First-principles data

Ni4Ir3 (Imm2) by PBEsol => calculated energy band gap 0.00 eV
GaLu4In3 (P4/mmm) by OFR2 => electronic DOS in a window of about ±0.2 eV centered on the Fermi energy 0.678 states/eV per atom
In3La (Pm-3m) by r2SCAN => cell volume per atom 27.2 Å³/atom
Sc5AsSe4 (Immm) by MACE-MPA-0 (machine-learned potential) => G_VRH 43.88 GPa, Young's modulus (Voigt–Reuss–Hill average) 109.3 GPa, Poisson's ratio from the Hill-averaged bulk and shear moduli 0.246, longitudinal wave speed cL in a polycrystal 5.101 km s⁻¹, vt (polycrystal) 2.961 km s⁻¹, Debye characteristic temperature from elastic data 357.9 K
Pb2HgSSe2 (I4mm) by PET-OMAD-S (machine-learned potential) => lowest zone-centre optic mode frequency (negative when imaginary) 10.75 cm^-1
Nb4RuAlC2 (P-6m2) by r2SCAN => cell volume per atom 14.2 Å³/atom
MoZnO4 (C2/c) by HSE06 => calculated lowest direct bandgap 4.218 eV, mh* (harmonic average over directions) 1.439 m_e; vs observed: MoZnO4 (wolframite, P2/c): band gap = 3.22 eV
C18H8N4O2 (C2/m), at a pressure of 4 GPa by rVV10 => mh* (harmonic average over directions) 1.603 m_e
MnCo2B4 (Immm), spins parallel by HISS => net magnetic moment μ 0.58 μB per atom
dreyerite (VBiO4), (001)-plane biaxial strain: +2.4% by r2SCAN => conduction-band effective mass 1.51 m_e
Mg2Pt4B (Cmmm), at 12 GPa by r2SCAN => a-axis length 4.099 Å, b-axis length 11.65 Å, c 4.118 Å, density 14.18 g/cm³, average nearest-neighbor distance 2.260 Å, shortest B–neighbor distance in the first coordination shell 2.049 Å
IrCo3Ge4 (C2/m) by r²SCAN+rVV10 => calculated energy band gap 0.00 eV
AlNiPdHf (P-3m1) by r2SCAN => cell volume per atom 15.5 Å³/atom
AlNiTlF6 (P312), (0001)-plane biaxial strain: +1.2% by r2SCAN (remark: doubtful) => mh* (harmonic average over directions) 8.817 m_e
PdSrGe3 (I4mm) by BEEF-vdW => E_f -0.51 eV/atom
GeCPb6 (Cmm2) by AM05 (remark: doubtful) => electronic DOS in a window of about ±0.2 eV centered on the Fermi energy 0.336 states/eV per atom
RbScGaF7 (Amm2), +2.4% uniaxial strain along [001] by HSE06 => a-axis length 3.970 Å, b-axis length 6.336 Å, c 11.02 Å, density 3.992 g/cm³, average nearest-neighbor distance 2.072 Å, shortest Rb–neighbor distance in the first coordination shell 2.842 Å
Ac2CdO4 (I4/mmm) by SevenNet-0 (machine-learned potential) (remark: without LO-TO splitting) => ω_max(Γ) 591 cm^-1
Zr4NO (I41md), ε_[001] = -1%, uniaxial by r2SCAN => cell volume per atom 16.0 Å³/atom
PtS2 (R-3m), at 2 GPa by HSE06+D3 => calculated lowest direct bandgap 2.103 eV
antiperovskite Mn4N (Pm-3m) by HSE06 => cell volume per atom 13.5 Å³/atom; vs observed: volume = 11.57 Å³/atom (diffraction)
ZnO by TPSSh => calculated lowest direct bandgap 1.720 eV; vs observed: band gap = 3.2 eV (300 K)
SnCoMn2 (F-43m), at a pressure of 20 GPa by r2SCAN => cell volume per atom 13.1 Å³/atom
Cu3V (P63/mmc) by PBEsol+SOC => electronic DOS in a window of about ±0.2 eV centered on the Fermi energy 0.933 states/eV per atom, largest local spin magnetic moment μ_spin 1.746 μ_B, max. abs. orbital moment on a single atom 0.006 μ_B
TiCs2F2Cl4 (C2/m) by PBEsol => calculated lowest direct bandgap 2.222 eV
Cd4Te3S (Pm-3m) by PET-OMat-S (machine-learned potential) => K0 49 GPa
NpP (P63/mmc) by r2SCAN (remark: doubtful: it relaxed to a cell whose proportions differ from the given one's by over 8%) => lowest zone-centre optic mode frequency (negative when imaginary) 62.02 cm^-1
In3GaAs4 (I4/mmm), at 1 GPa by r2SCAN => electronic DOS in a window of about ±0.2 eV centered on the Fermi energy 0.528 states/eV per atom
ZnCdMg2O4 (P3m1), (0001)-plane biaxial strain: +2.4% by PBEsol (remark: doubtful) => average high-frequency dielectric constant 4.454, polarization-averaged long-wavelength refractive index 2.110
Pb4SSe2Te (P4mm) by PBEsol (remark: without LO-TO splitting) => ω_max(Γ) 189 cm^-1
Sc2Te2ClBr (Cm) by vdW-DF-cx => calculated energy band gap 1.53 eV
CdFe4Ta (F-43m) by LDA => electronic DOS in a window of about ±0.2 eV centered on the Fermi energy 0.898 states/eV per atom, spin polarization around the Fermi energy -19.30 %, largest local spin magnetic moment μ_spin 1.383 μ_B